First-principles data

DFT (PBE) gives ScNbH<sub>2</sub> (scandium niobium hydride) (space group Pmmm) (+2.4% equibiaxial strain in (100)) a volume of 12.1 Å3/atom.
DFT (PBE) predicts that 2H-GaCuO<sub>2</sub> (space group P6<sub>3</sub>/mmc) (biaxially strained by +2% in the (0001) plane, cell otherwise fixed) has an E(ε) − E(0) of 7.539 meV per atom and an average in-plane normal stress (+ tensile, − compressive) of 5.403 GPa.
MACE-MPA-0+D3(BJ) (machine-learned potential) gives Al<sub>4</sub>TeSe<sub>2</sub>S (space group P3m1) a Voigt–Reuss–Hill shear modulus of 12.79 GPa, a Young's modulus E in the Hill approximation of 32.86 GPa, a second-order elastic constant C<sub>11</sub> of 61.88 GPa, a second-order elastic constant C<sub>12</sub> of 21.41 GPa, a second-order elastic constant C<sub>13</sub> of 13.87 GPa and a second-order elastic constant C<sub>33</sub> of 27.72 GPa.
AM05 predicts that the Ir-Co-Al compound IrCoAl<sub>4</sub> (space group Cmmm) (+1.5% uniaxial deformation along [100], cell otherwise fixed) has an average DOS within approximately ±0.2 eV of the Fermi level of 0.428 states/eV per atom.
PET-OMat-S (machine-learned potential) gives SnGe2Si3N8 (space group C2) a Voigt–Reuss–Hill shear modulus of 104.9 GPa, a Young's modulus E in the Hill approximation of 268.0 GPa, a VRH Poisson's ratio of 0.277, an empirically estimated Vickers hardness of 15.84 GPa, an isotropic aggregate V<sub>P</sub> of 8.384 km/s and a speed of sound (shear waves, polycrystal) of 4.655 km/s.
DFT (LDA) gives WMo<sub>3</sub>S<sub>8</sub> (tungsten molybdenum sulfide) (space group P-6m2) (remark: doubtful) an electron band mass of 0.68 m0.
PBE+D3(BJ) gives ReMo<sub>3</sub>S<sub>4</sub>Se<sub>4</sub> (space group P3m1) (external pressure of 2 GPa) a ΔV/V of -3.295 %.
RPBE predicts that Dion–Jacobson layered perovskite Nb<sub>2</sub>LaCsO<sub>7</sub> (+2% uniaxial deformation along [100], cell otherwise fixed) (remark: doubtful) has a directionally averaged hole effective mass (harmonic mean) of 1.633 m0.
DFT (PBEsol) predicts that Fe<sub>3</sub>AlH (iron aluminum hydride) (space group Pm-3m) has a bulk modulus B<sub>0</sub> of 201 GPa.
DFT (PBEsol) gives Sn<sub>3</sub>ZnO<sub>4</sub> (tin zinc oxide) (space group Cmmm) a ρ of 7.162 g/cm3, a mean nearest-neighbour distance of 2.291 Å, a cell parameter a of 7.415 Å, a lattice constant b of 9.508 Å, a c-axis lattice parameter of 3.193 Å and a mean distance d<sub>avg</sub> of the 6 nearest atoms from the Sn site of 2.513 Å.
rSCAN predicts that a 2D sheet of ReMoS<sub>2</sub>Se<sub>2</sub> (uniaxial strain of +4.5% in the sheet plane, transverse to the shortest primitive vector) has an average DOS within approximately ±0.2 eV of the Fermi level of 0.493 states/eV per atom.
DFT (PBE) predicts that NbMoO<sub>5</sub> (niobium molybdenum oxide) (space group Amm2) (external pressure of 8 GPa) has a cell parameter a of 3.780 Å, a lattice constant b of 3.819 Å, a c-axis lattice parameter of 12.80 Å, a ρ of 4.831 g/cm3, a mean nearest-neighbour distance of 1.888 Å and a shortest O–X distance (X in the first shell) of 1.811 Å.
DFT (PBEsol) gives the Ru-Rh-Al compound RuRhAl<sub>2</sub> (space group P4/mmm) a cell parameter a of 4.197 Å, a c-axis lattice parameter of 2.979 Å, a ρ of 8.163 g/cm3 and a mean nearest-neighbour distance of 2.573 Å.
DFT (PBE) predicts that ZnHgS<sub>2</sub> (zinc mercury sulfide) (space group P3m1) has a ρ of 5.851 g/cm3, a mean nearest-neighbour distance of 2.419 Å, a cell parameter a of 4.022 Å, a c-axis lattice parameter of 6.686 Å and a mean distance d<sub>avg</sub> of the 4 nearest atoms from the Zn site of 2.407 Å.
PBEsol+D3(BJ) predicts that InGaO<sub>3</sub> (indium gallium oxide) (space group Cm) has a calculated direct band gap of 0.948 eV. Experiment gives InGaO3 (β-Ga2O3 type, C2/m) a band gap of 3.3 eV (approximate).
RPBE gives MgHgS<sub>2</sub> (magnesium mercury sulfide) (space group P-4m2) a volume of 25.8 Å3/atom.
DFT (r2SCAN) predicts that a 2D sheet of ZrNCl (uniaxial strain of +1.5% in the sheet plane, transverse to the shortest primitive vector) has an E(ε) − E(0) of 1.586 meV per atom and a uniaxial stress as force per unit width (positive for tension) of 1.910 N/m.
GFN1-xTB (tight binding) predicts that willemite-II Si<sub>3</sub>N<sub>4</sub> (+2.4% [001] uniaxial strain) has a volume of 10.5 Å3/atom. When unstrained Si3N4 (P63/m) is measured, the volume is 10.40 Å³/atom (295 K, diffraction).
WC gives K2NaCl3 (space group I4/mmm) (-2% biaxial strain in the (001) plane) an electron band mass of 0.44 m0.
DFT (PBEsol) gives the Ag-Cu-Al compound AgCuAl<sub>3</sub> (space group P3m1) (-1.6% equibiaxial strain in (0001)) an average DOS within approximately ±0.4 eV of the Fermi level of 0.279 states/eV per atom, an E(ε) − E(0) of 4.868 meV per atom and an average in-plane normal stress (+ tensile, − compressive) of -3.103 GPa.
DFT (r2SCAN) predicts that HfLaNO<sub>2</sub> (space group Pmma) (external pressure of 12 GPa) has a calculated energy band gap of 1.72 eV. Experiment gives HfLaNO2 (Pnma) at ambient pressure a band gap of 3.35 eV.
DFT (PBEsol) predicts that the Ni-Ag-Cu compound NiAgCu<sub>2</sub> (space group I-4m2) (-1.2% [110] uniaxial strain) has a volume of 12.4 Å3/atom.
PET-MAD-S 1.6+D3(BJ) (machine-learned potential) predicts that ScInN2 (space group Cm) (-0.75% uniaxial strain along [010]) has a volume of 11.7 Å3/atom.
rSCAN predicts that HfTiN<sub>2</sub> (hafnium titanium nitride) (space group P-6m2) (remark: doubtful) has a mean magnitude of the group velocity on the Fermi surface of 3.999 10⁵ m/s.
MACE-MPA-0 (machine-learned potential) gives TiMnO<sub>3</sub>-II (-1.5% equibiaxial strain in (0001)) a volume of 11.3 Å3/atom. Experimentally, unstrained TiMnO3 (R-3) has a volume of 10.89 Å³/atom (diffraction).
MACE-MPA-0 (machine-learned potential) predicts that the Ta-Nb-Ru compound TaNbRu<sub>2</sub> (space group Pmmm) has a heat of formation of -0.26 eV/atom.
DFT (LDA) predicts that sinoite (Si<sub>2</sub>N<sub>2</sub>O) (+2.4% uniaxial deformation along [100], cell otherwise fixed) has a total (electronic + ionic) dielectric constant of 6.2. Measurements on unstrained Si2N2O (orthorhombic, Cmc21) find a static permittivity of 6.1 (ceramic, sintered with Li2O additive).
DFT (PBEsol) gives In<sub>3</sub>GaN<sub>4</sub> (indium gallium nitride) (space group Pm) (-1% equibiaxial strain in (010)) an E(ε) − E(0) of 2.382 meV per atom and an average in-plane normal stress (+ tensile, − compressive) of -2.533 GPa.
r2SCAN+rVV10 gives Ga4Se3Te3 (space group C2/m) (remark: doubtful: it includes the strain energy of another functional's geometry) a heat of formation of -0.33 eV/atom.
MACE-MPA-0 (machine-learned potential) gives a 2D sheet of Sn<sub>2</sub>VSe<sub>6</sub> (tin vanadium selenide) (under an in-plane biaxial strain of +3%) an E(ε) − E(0) of 13.37 meV per atom and an average in-plane stress (tensile positive) of 1.596 N/m.
DFT (PBEsol) gives hcp La (space group P6<sub>3</sub>/mmc) (+1.6% equibiaxial strain in (0001)) a volume of 35.3 Å3/atom. When unstrained La (Fm-3m) is measured, the volume is 37.13 Å³/atom (diffraction).
PBE+D3(BJ) predicts that ZnCdH<sub>2</sub>F<sub>2</sub> (space group Cmmm) has a heat of formation of -0.91 eV/atom.